Computed values

rev-vdW-DF2 run on rock-salt NbC (space group Fm-3m) finished: atomic volume = 11.2 A^3/atom [observed: volume = 11.16 Å³/atom (diffraction)]
r²SCAN+rVV10//rev-vdW-DF2 run on the reaction Al(CH3)2Cl* → Al(CH3)Cl* + CH3* on Al-terminated Al3Ta(110) (remark: the same calculation in rev-vdW-DF2 missed its lab check; the saddle has no imaginary mode on a rigid slab) finished: activation energy from the adsorbed reactant = 0.47 eV, transition-state energy relative to the gas-phase reactant = -1.23 eV
r²SCAN run on amorphous InGaZnO4 (cooled at 3 K/ps), O atom (bonded to 1 In, 1 Ga and 1 Zn; to 1 In, 2 Ga and 1 Zn without the defect; 1.93 Å from the defect) at an O vacancy (charge +2; the missing O was bonded to 1 Ga and 2 Zn; nearest metals Ga at 2.0 Å, Zn at 2.1 Å, Zn at 2.7 Å, Ga at 3.1 Å and Ga at 3.1 Å) (remark: not checked against measurements; a learned potential made the glass; the structure isn't a minimum in HSE06; includes a lasting rearrangement of the glass; without the cell's charged background, about 0.2 eV higher per unit of positive charge; with the core hole its sign may differ) finished: ΔEB(O 1s, initial state) with respect to the pristine-film O average = -0.16 eV, O 1s BE shift (initial state only, same atom, defective minus pristine) = -0.31 eV
rev-vdW-DF2//r²SCAN+rVV10 run on RuCp2 adsorbed on Si(100)-(2×1), with one OH and one H on each dimer, and every OH on the same side of the row, not dissociated, surface concentration 0.85E14 cm-2 (remark: not checked against measurements) finished: energy of adsorption, negative when adsorption is favorable = -0.76 eV
HSE06 ΔSCF on r²SCAN+rVV10 geometries run on α-cristobalite SiO₂(101) at a surface fluorine coverage of 4.9 nm⁻², C atom (bonded to 3 H and N; one of 2 alike) of intact adsorbed HNMe2, θ = 0.61 nm⁻² (remark: not checked against measurements) finished: core-level C 1s binding-energy shift (relative to C bonded to 3 H and N in gaseous HNMe2) = 0.97 eV
rev-vdW-DF2//r²SCAN+rVV10 run on bare GaN(10-10), reaction MoO2Cl2 → MoO2Cl* + Cl* (dissociative adsorption), 0.99 nm² cell (remark: not checked against measurements) finished: reaction energy ΔE, separated reactants → product = -3.06 eV
RPBE//rev-vdW-DF2 run on cyclo[CH(SiH)CHCHCHCH] in the adsorbed state on the (210) facet of TiSi terminated by silicon (Miller indices for b < c < a) (remark: the same calculation in rev-vdW-DF2 missed its lab check) finished: reaction energy to form it from the gases SiH₄, CH₄ and H₂ = 6.62 eV
r²SCAN+rVV10 run on hydroxylated alpha-Al₂O₃ (0001) surface with 15.3 bridging OH groups per square nanometre, reaction O-H* + O-InMe2* → (O)2InMe* + CH4 (later ligand exchange; following O-H* + InMe3 → O-InMe2* + CH4; the grafted In is bonded to one O and one OH of the surface), 1.37 nm² surface cell finished: transition-state interatomic distance of the H–C bond made in the reaction = 1.57 Å, transition-state interatomic distance of the In–O bond made in the reaction = 2.21 Å, R(O-H) in the transition-state geometry, bond broken = 1.13 Å, R(In-C) in the transition-state geometry, bond broken = 2.64 Å, lower bound on the TS imaginary frequency = 758 cm^-1
r²SCAN+rVV10 run on vacancy-compensated Sr-doped Pca2₁ HfO₂, Sr on 3.12% of cation sites and vacancies on 1.56% of O sites, (111) film, in-plane biaxial strain -1%, a single quasi-random Hf₃₁SrO₆₃ configuration finished: mass density = 10.433 g/cm3, effective frequency of the polar phonons = 313 cm^-1
B2GP-PLYP-D3(BJ)//ωB97X-D3(BJ) run on gas-phase dissociation InF3(py) → InF2(py) + F, py: pyridine (remark: not checked against measurements) finished: bond dissociation energy at 0 K = 4.80 eV
GGA-PBEsol run on ZrB2 (space group P6/mmm), AlB2-type structure, in shear on (11-22) along [11-2-3], other stresses relaxed finished: Cauchy shear stress τ under 1.4% shear deformation = 2.64 GPa, Cauchy shear stress τ under 3.5% shear deformation = 6.57 GPa, Cauchy shear stress τ under 7% shear deformation = 12.9 GPa, Cauchy shear stress τ under 10.5% shear deformation = 18.8 GPa, Cauchy shear stress τ under 14% shear deformation = 24.6 GPa, Cauchy shear stress τ under 17.5% shear deformation = 30.0 GPa
RPBE//rev-vdW-DF2 run on Al(CH₃)* + H* → Al* + CH₄* on the Rh(111) surface finished: ΔE‡ from the separately adsorbed reactants = 1.71 eV
r²SCAN on PBEsol geometries run on titanium disilicide (space group Cmcm), randomly placed Ti vacancies, c = 6.1/100 per lattice site, or 18% relative to Ti sites only finished: approximate relative contribution of titanium to the PDOS at EF = 74 %, approximate relative contribution of silicon to the PDOS at EF = 26 %
r²SCAN-D4//PBE0-D3(BJ) run on gas-phase reaction InH2(iPr) → InH3 + propene (remark: not checked against measurements) finished: reaction enthalpy change, ΔH_rxn (298 K) = 81.8 kJ/mol
rev-vdW-DF2 run on H₂S on the bare ruthenium (0001) surface, not dissociated, surface concentration 0.99E14 cm-2 (remark: at best metastable, as a reacted form is lower in r2SCAN+rVV10) finished: shortest bond length between an S atom of the adsorbate and an Ru atom of the surface = 2.33 Å
r²SCAN run on rutile SnO2 (space group P42/mnm), interstitial O, charge 0, atom: O with 3 Sn at 2.05 to 2.10 Å and 1 O at 2.56 Å, 2.6 Å from the defect finished: QTAIM atomic charge of O in the ground state = -1.27 e, change in O Bader charge relative to the perfect crystal = 0.02 e
HSE06 run on zirconium(IV) silicate (space group I4₁/amd), phosphorus substituting for silicon (P_Si) (remark: a charge may not be stable; this method missed its lab check) finished: minimum stable charge q_min = -2 e
RPBE on rescaled rev-vdW-DF2 geometries run on C in place of one Ir atom in the top plane of the Ir(100) surface, C relaxes off the site (remark: the same calculation in rev-vdW-DF2 missed its lab check on pure metals; the real surface reconstructs, unlike this one) finished: substitution energy of C for Ir (C referenced to gas-phase CH₄ minus 2 H₂, Ir to solid Ir) = 1.89 eV, seg. energy (ref. like site at depth 3.8 Å, negative favors this site) = -2.54 eV
r²SCAN-D4//ωB97X-D3(BJ) run on electron-impact cracking of Ir(O)H gas to IrO⁺ + H + 2e⁻ (remark: not checked against measurements) finished: Eth (thermochemical, 0 K) = 12.48 eV
r²SCAN+rVV10 run on wurtzite AlN with Gd on 33.3% of the cation sites, (0001) film at 0% biaxial strain, one quasi-random Al32Gd16N48 cell (remark: not checked against measurements) finished: static relative permittivity εr normal to c at constant strain = 10.85, static dielectric constant along c at fixed strain = 13.77
GGA-PBEsol run on perovskite (SrTiO₃)_8 containing 4 substitutional Ba at Sr positions, one quasi-random cell, (001) film clamped to the lattice of SrRuO3, space group P42mc, pseudocubic axes a ≤ b, single domain at 0 K and fixed strain (remark: the same calculation in r2SCAN+rVV10 missed its lab check; for one orientation of the dopants; the cell is polar, so this may be a frozen ferroelectric's response; omits the quantum motion that keeps real SrTiO3 non-polar) finished: out-of-plane differential permittivity averaged over fields from −1 to +1 MV/cm = 40.0, induced OOP polarization at 1 MV/cm (dielectrically stiffer sense) = 3.19 μC/cm², energy-storage density W at 1 MV/cm normal to the film in the stiffer sense = 1.54 J/cm³
PW6B95-D3(BJ)//ωB97X-D3(BJ) run on gas-phase protolysis TiCpCl3 + HCOOH → Ti(HCOO)CpCl2 + HCl (remark: the same calculation in ωB97M-V missed its lab check on transition metals' reaction enthalpies) finished: enthalpy change from reactants to products at 298 K = 20.1 kJ/mol
optB88-vdW//rev-vdW-DF2 run on the reaction Al(C2H5)2(EtCp)* → Al(C2H5)2* + (EtCp)* on Al-terminated RuAl(100) (remark: this method puts whole depositions too far uphill) finished: energy of reaction with all species adsorbed separately = 0.09 eV
r²SCAN run on monoclinic zirconium(IV) oxide, tellurium substituting for oxygen (Te_O), q = 0, 3-fold coordinated O site, host O–Zr bond lengths 2.05–2.16 Å (remark: such values missed their lab check) finished: ΔEB(O 1s) w.r.t. perfect bulk (initial-state approx., 1 atom, 2.7 Å from defect center) = -0.23 eV, ΔEB(O 1s) w.r.t. perfect bulk (initial-state approx., 1 atom, 2.8 Å from defect center) = -0.25 eV, initial-state O 1s core-level binding-energy shift relative to the perfect crystal (single atom 2.9 Å from the defect center, lower value of the 2 inequivalent sites at that distance) = -0.18 eV, initial-state O 1s core-level binding energy shift relative to the pristine crystal, averaged over 2 atoms at 2.9 Å from the defect center (higher value of 2 inequivalent site types at that distance) = -0.06 eV, initial-state O 1s core-level binding-energy shift relative to the perfect crystal (single atom 3.0 Å from the defect center, lower value of the 2 inequivalent sites at that distance) = -0.14 eV, initial-state O 1s core-level binding energy shift relative to the pristine crystal, averaged over 2 atoms at 3.0 Å from the defect center (higher value of 2 inequivalent site types at that distance) = 0.03 eV
r²SCAN + a Boltzmann size-effect model run on dicopper antimonide (space group P4/nmm), (111)-oriented single crystal, current in the (111) plane at 90° to [11̄0], completely diffuse boundary scattering at the surfaces (remark: not checked against measurements; its bulk resistivity comes from a calculation that missed its lab check) finished: resistivity of a 5 nm wide square wire at 295 K = 39.9 uOhm cm, resistivity of a 10 nm wide square wire at 295 K = 25.1 uOhm cm, resistivity of a 20 nm wide square wire at 295 K = 17.6 uOhm cm
r²SCAN-D4//ωB97X-D3(BJ) run on ZnF(OH) → ZnF + OH (gas phase) (remark: not checked against measurements) finished: bond dissociation energy at 0 K = 4.01 eV
HSE06//r²SCAN+rVV10 run on hydroxylated m-HfO₂(1̄11) (2.3 nm⁻² terminal OH, 2.3 nm⁻² bridging OH) with 0.8 nm⁻² adsorbed HF, reaction HF(g) → HF(surface, split or whole), 1.31 nm² surface cell (remark: not checked against measurements) finished: coverage-averaged reaction energy, 0 → this coverage = -1.80 eV
r²SCAN+rVV10 run on wurtzite-type CoO(0001) surface with a bridging OH coverage of 5.7 nm⁻² (model of the native oxide of Co), inhibitor layer of butylphosphonic acid (bound by BuPO3H2 → PC4H10O3* + H*), 1.40 nm² supercell (remark: this method missed its lab check on layers' densities and losses; some protons have moved) finished: saturation density of molecules, until sites are exhausted or further molecules bind over 1.3 eV more weakly than the first = 2.8 molecules per nm²
rev-vdW-DF2 run on the reaction TaBr2* + H* → TaBr* + HBr* on N-terminated ε-TaN(10-11) (remark: this method puts whole depositions too far uphill) finished: energy of reaction with all species adsorbed separately = 2.35 eV
a collision-limit estimate on r²SCAN-D4//PBE0-D3(BJ) run on gas-phase reaction SiCl2(OMe2) → SiCl2 + Me2O (remark: not checked against measurements) finished: log10 of the upper limit to the high-pressure-limit rate constant (s⁻¹) at 200 °C = 10.6, log10 of the upper limit to the high-pressure-limit rate constant (s⁻¹) at 300 °C = 11.8, log10 of the upper limit to the high-pressure-limit rate constant (s⁻¹) at 400 °C = 12.6
PBEsol ΔSCF on r²SCAN+rVV10 geometries run on amorphous Si₃N₄ with areal densities of 4.3 × 10¹⁴ NH₂/cm² and 4.3 × 10¹⁴ NH/cm², surface Si atom (bonded to 3 N, and to C of the adsorbate; 1.3 Å below the adsorbate-free surface's top heavy atom) beside reacted InMe3 (split into C2H6In (on N) and CH3 (on Si)), θ = 0.86 nm⁻² (remark: its lab check passed, but had no case like this; one small patch, and a learned potential made the glass; the surface is metastable, as it has a lower form; other products may be lower) finished: Si 2p3/2 BE (vs. E_vac of the adsorbate-free surface, one-point calibration to experiment) = 105.15 eV, Si 2p3/2 binding energy shift relative to the substrate peak = 0.04 eV
HSE06 ΔSCF on r²SCAN geometries run on amorphous phase of In-Ga-Zn-O with 4:2:3 cation stoichiometry, Zn atom (neighbours O at 1.92, 1.94 and 1.96 Å; H at 1.70 Å; nearest metal Ga at 2.95 Å; 1.7 Å from the defect) at an O vacancy holding one H (charge -1; as H on metal; the missing O was bonded to 2 In and 1 Zn; nearest metals In at 1.7 Å, In at 2.1 Å, Zn at 2.1 Å, In at 3.4 Å and In at 3.5 Å) (remark: not checked against measurements; a learned potential made the glass; metals trap two of the electrons, and in HSE06 such forms are almost never as stable as charge +1; without the cell's charged background, about 0.2 eV higher per unit of positive charge) finished: Zn 2p XPS binding energy shift vs. the mean over Zn atoms in the defect-free film = -0.29 eV